Simulation summary

MnCuSb (P4/nmm); r²SCAN; volume: 17.9 Å³/atom
orthorhombic CsCuTiSe₃ (Cmcm, #63); r²SCAN; volume: 25.4 Å³/atom
orthorhombic AuTe₂I (Pmma, #51); r²SCAN+D4; volume: 31.3 Å³/atom; vs measured: volume 30.24 Å³/atom (diffraction)
Sc2Rh5BeB2 (P4/mbm); PBE; volume: 12.7 Å³/atom
KMg4P3 (R-3m); r²SCAN; volume: 23.2 Å³/atom
LaPt2Be2 (I4/mmm); r²SCAN; volume: 16.8 Å³/atom
rhombohedral TbMg₇ (R3̄m, #166), no spin; PBE; volume: 24.1 Å³/atom
triclinic Na₅Mn₃O₈ (P1, #1); r²SCAN+U; volume: 10.4 Å³/atom
orthorhombic CaMgCo₂Ni₂ (Imm2, #44); r²SCAN; volume: 14.4 Å³/atom
tetragonal Rb₂MnF₅ (P4/mmm, #123); PBE; volume: 20.1 Å³/atom
orthorhombic Li₅CuSbAs (Pmma, #51); r²SCAN+rVV10; volume: 16.9 Å³/atom
orthorhombic La₂MnAs₂S (Pmmn, #59); r²SCAN; volume: 26.0 Å³/atom